Computed values

[r2SCAN meta-GGA] NbNaO3 (space group Pmc21, No. 26): volume = 11.9 Å³/atom [experiment: volume = 12.28 Å³/atom (diffraction)]